Task: estimate the DFT-r2SCAN result for the (100) surface of orthorhombic IrCu3 (Pnma).
Answer: E_vac − E_F 4.92 eV

Q: What does derived from DFT (r2SCAN) give for Ag2HgSiSeS3 (Cm)?
A: The r²SCAN bandgap before the G₀W₀ correction is 0.68 eV.

Task: estimate the PBEsol+DMFT at 600 K result for orthorhombic BaMnSnS4 (Fdd2).
Answer: relative spectral weight of the magnetic ions at the poorer edge of that gap 2 %

Q: What does DFT-r2SCAN give for trigonal Ba3Si6O12N2 (P-3)?
A: The ρ is 4.18 g/cm³, the E_hull (compound itself excluded from the hull) is -14 meV per atom and the atomisation energy per atom is 6.31 eV/atom.

Task: estimate the r2SCAN+rVV10 result for monoclinic Tl4TeSe3 (C2/c).
Answer: volume 30.8 A^3/atom

Task: estimate the DFT-HSE06 result for beta-chromium phosphate.
Answer: theoretical E_g 4.32 eV

Q: What does r2SCAN+rVV10 give for the (110) surface of tetragonal In2AlSb3 (I-4m2)?
A: The surface energy is 0.75 J/m^2.

Q: What does DFT-r2SCAN give for the (110) surface of tetragonal magnesium boron nitride (Mg3BN3) (P4/mmm)?
A: The VBM depth below vacuum is 3.78 eV.

Q: What does G₀W₀@HSE06 give for tetragonal CaGa2SnN4 (I-42m)?
A: The minimum direct G0W0 band gap (HSE06 starting point) is 2.63 eV and the smallest vertical gap relative to the band gap E_g, both from HSE06-based G₀W₀ is 0.00 eV.

Task: estimate the DFT-r2SCAN result for the (20-1) surface of monoclinic Ti3S4 (C2/m).
Answer: surface energy 0.42 J/m^2

Q: What does DFT-r2SCAN give for half-Heusler MnCoSb (F-43m)?
A: The ρ is 7.84 g/cm³, the E_hull (compound itself excluded from the hull) is 48 meV per atom, the atomisation energy per atom is 3.64 eV/atom and the density of states at the Fermi energy is 0.68 per eV per atom.

Q: What does AFQMC on cohesion (against r2SCAN) give for orthorhombic lithium magnesium nitride?
A: The ΔE_coh (AFQMC − DFT) is 0.01 eV/atom.

Measurements on ScAuSi (P-6m2) find a volume of 17.42 Å³/atom (diffraction).
Q: What does DFT-r2SCAN give for hexagonal ScAuSi (P-6m2)?
A: The volume is 17.7 A^3/atom.

Q: What does DFT-r2SCAN give for orthorhombic Ni2GeP (Pbcm)?
A: The magnetization M is 0.00 μB/atom.

Q: What does spin-polarised G₀W₀@HSE06 give for elpasolite Rb2NaCrF6?
A: The onset of empty d states above E_C in HSE06-based G0W0 is 0.00 eV.

Q: What does DFT-r2SCAN give for tetragonal LiHgPS4 (I-4)?
A: The volume is 23.6 A^3/atom.

Q: What does DFT-r2SCAN give for Ca2P2S6 (P21/c)?
A: The shear modulus is 20 GPa and the tensile modulus is 51 GPa.

Task: estimate the DFT-r2SCAN result for CuAu-ordered copper indium sulfide.
Answer: shear modulus 27 GPa and tensile modulus 73 GPa

Q: What does DFT-r2SCAN give for tetragonal TiTaSb (I4/mmm)?
A: The compression modulus is 120 GPa.

Measurements on Bi4Ti3O12 (Fmmm) find a volume of 12.97 Å³/atom (diffraction).
Task: estimate the DFT-r2SCAN result for tetragonal bismuth titanate.
Answer: volume 12.5 A^3/atom

Q: What does DFT-r2SCAN give for monoclinic chromium tetraphosphide (CrP4) (C2/c)?
A: The ρ is 3.76 g/cm³ and the atomisation energy per atom is 3.72 eV/atom.

Q: What does DFT-r2SCAN give for trigonal BiCrTeO6 (P-31c)?
A: The maximum local moment m_max is 2.39 μB, the saturation magnetic polarisation J_s is 0.00 T and the magnetic energy difference ΔE = E_other − E_FM (lowest-energy other order) is -8 meV per magnetic atom.

As measured, BaCu3O4 (Cmmm) has a volume of 14.80 Å³/atom (diffraction).
Q: What does DFT-r2SCAN give for orthorhombic BaCu3O4 (Cmmm)?
A: The volume is 14.9 A^3/atom.

Task: estimate the DFT-r2SCAN result for tetragonal Pr4CuS3 (I4/mmm) (remark: 4f moments left out).
Answer: magnetization M 0.00 μB/atom

Q: What does DFT-r2SCAN give for the (10-17) surface of rhombohedral Cr3NbS8 (R-3m)?
A: The surface energy is 0.42 J/m^2.

Task: estimate the HSE06, with r2SCAN's spin-orbit correction result for tetragonal AgAlGeTe4 (I-4).
Answer: theoretical absorber band gap in the cell 0.89 eV

Task: estimate the the RPA on a reaction (on r2SCAN's orbitals) result for rhombohedral chromium(III) fluoride (CrF3) (R-3c).
Answer: average discharge voltage to a 1.5 V cutoff vs. Li metal (RPA) 2.47 V

Task: estimate the r2SCAN+rVV10 result for the (110) surface of Heusler TmPd2Sn.
Answer: surface energy 1.39 J/m^2

Measurements on Fe0.2Co0.8 (alloy) find a saturation moment per atom of 1.95 μB.
Task: estimate the DFT-r2SCAN result for tetragonal FeCo4 (I4/m).
Answer: maximum local moment m_max 2.99 μB, saturation magnetic polarisation J_s 2.20 T, modulus of the electron spin polarization P(E_F) 63.8 % and magnetic energy difference ΔE = E_other − E_FM (lowest-energy other order) 318 meV per magnetic atom

Q: What does DFT-r2SCAN give for Ta3CoAl2C (Fd-3m)?
A: The compression modulus is 229 GPa.

Q: What does the RPA on formation and cohesion (on r2SCAN's orbitals) give for orthorhombic Zr3S (Cmcm) (remark: from hcp Zr)?
A: The RPA energy of formation ΔE_f is -0.89 eV/atom.

Q: What does DFT-r2SCAN give for the (120) surface of tetragonal Zn4BeS5 (I-4)?
A: The surface energy is 0.56 J/m^2.